First-principles data

L12 TaCo₃, Co-site Nb, 1-in-24 replacement by DFT-r2SCAN (remark: doubtful: it includes the strain energy of another functional's geometry) -> substitution energy 1.3 eV
tetragonal Cs₂OsCl₅Br (100) [I4mm, tetragonal], 7.3 Å slab by HSE12s -> calculated bandgap 1.9 eV
monoclinic Ag₂HgSiS₃Te (010) [Cm, monoclinic], 7.9 Å slab by DFT-PBEsol -> electron affinity (EA) 4.3 eV
tetragonal K₃OBr [P4/mbm, tetragonal] by DFT-HSE06 -> average volume per atom 28 Å3/atom
tetragonal Fe-Co-Ni compound Fe₅CoNi₄ [P4/m, tetragonal] by SevenNet-l3i5 (machine-learned potential) (remark: doubtful: it relaxed to a cell whose proportions differ from the given one's by over 8%) -> bulk modulus B0 217 GPa
Ge5Si [C2/m], (110) surface, 7.6 Å film, hydrogen-capped by DFT (LDA) (remark: doubtful: it includes the strain energy of another functional's geometry) -> surface formation energy with respect to the bulk and H₂ molecules 0.306 J m-2
tetragonal CdZn₄SSe₄ (100) [I4̄m2, tetragonal], 4.0 Å slab by DFT-HSE06 -> ionisation energy 6.2 eV
TaNb2Mo3 [Amm2], (110) surface, 7.8 Å film by r²SCAN+SOC -> D(E) averaged from about 0.2 eV below to about 0.2 eV above EF 0.837 states/eV per atom
orthorhombic Fe₂AlB₂ (iron aluminum boride) [Cmmm, orthorhombic] by DFT-PBEsol -> length of lattice vector a 2.891 Å, b 10.99 Å, cell parameter along the c axis 2.794 Å [measured: a = 2.925, b = 11.033, c = 2.868 Å (neutron powder diffraction, on the paper's own axes)]
monoclinic Sc₆CN₂ [C2/m, monoclinic] by PET-OMAD-S (machine-learned potential) (remark: without LO-TO splitting) -> maximum zone-center phonon frequency (no LO-TO splitting) 547 cm⁻¹
monoclinic Ti₃InN (titanium indium nitride) [C2/m, monoclinic], (100) slab, 8.9 Å slab by DFT-PBEsol -> D(E) averaged from about 0.2 eV below to about 0.2 eV above EF 0.959 states/eV per atom
Ta3GaC2 [P63/mmc], neutral Ta vacancy (3-fold site), 48-atom cell, from the pure elements by SevenNet-l3i5 (machine-learned potential) -> E_form 2.7 eV